Q: What does r2SCAN+rVV10 give for cubic ZrSr6O8 in No. 225?
A: The formation energy is -3.2 eV per atom.

Task: estimate the r2SCAN+rVV10 result for tetragonal Bi2AlGa in No. 122.
Answer: density 6.73 g/cc, decomposition energy (negative if stable) 19 meV atom⁻¹, E_coh 2.95 eV per atom and density of states at the Fermi energy 0.00 per eV per atom

Task: estimate the r2SCAN+U result for triclinic Li2Mo4O13 (lithium tetramolybdate) in No. 2.
Answer: V/N 13 A^3/atom
Measurements on Li2Mo4O13 (P21) find a volume of 13.11 Å³/atom (153 K, diffraction).

Q: What does G₀W₀@r2SCAN, before the exciton give for rhombohedral MgHfO3 (magnesium hafnate) in No. 148?
A: The theoretical G₀W₀ quasiparticle gap (excitonic effects neglected) is 7.63 eV.

Q: What does r2SCAN+U+rVV10 give for Sr3Fe2O5Br2 in I4/mmm?
A: The exfoliation energy is 20.1 meV/Å².

Task: estimate the r²SCAN result for tetragonal Au2AgCu in No. 123.
Answer: V/N 16 A^3/atom

Task: estimate the r²SCAN result for cubic CuSe2 (copper diselenide) in No. 205.
Answer: magnetic moment 0.0 Bohr magnetons per atom

Q: What does an optimally tuned hybrid with spin-orbit coupling give for tetragonal CdMgSi2P4 in No. 82?
A: The theoretical energy band gap is 2.3 eV.

Task: estimate the r2SCAN+rVV10 result for triclinic YNaCl4 in No. 2.
Answer: density 2.89 g/cc, decomposition energy (negative if stable) -2 meV atom⁻¹ and E_coh 4.29 eV per atom

Q: What does the RPA on formation and cohesion (on r2SCAN's orbitals) give for hexagonal Mg2Ge (magnesium germanide) in No. 194?
A: The energy of formation from the elements within the RPA is -0.14 eV per atom and the RPA atomization energy per atom is 2.34 eV per atom.
Measurements on Mg2Ge (Fm-3m) find a formation enthalpy of -114 kJ/mol, or -0.394 eV/atom.

Task: estimate the derived from the RPA on the spins' coupling (on r2SCAN+U's orbitals) result for triclinic MnC4H2N8·6H2O in No. 2 (remark: too small to rank the orders).
Answer: EFM − E_AFM for the lowest antiparallel configuration (RPA) 0.0 meV per magnetic atom

Q: What does r²SCAN give for the (11-20) surface of Ba2LaFe3O9 in P-3m1?
A: The surface energy γ is 1.2 J/m².

Q: What does the RPA on the bulk modulus (on r2SCAN's orbitals) give for monoclinic SiPN3 in No. 4?
A: The RPA bulk modulus is 141 GPa.

Task: estimate the r2SCAN+U result for triclinic Fe8O9 in No. 1.
Answer: largest atom-resolved magnetic moment 3.91 μ_B, μ_0M_s 0.00 T and energy gain of the FM state over the most stable alternative spin configuration -63 meV per magnetic atom

Q: What does r²SCAN give for monoclinic LiKF2 in No. 15?
A: The compression modulus is 36 GPa.

Task: estimate the PBEsol+DMFT at 600 K with a fixed double counting result for D8₈ Mn5Si3.
Answer: magnetic-ion PDOS normalized to the total DOS at the poorer DMFT gap edge (0 when the gap is absent or determined by a wide band) 0.00 %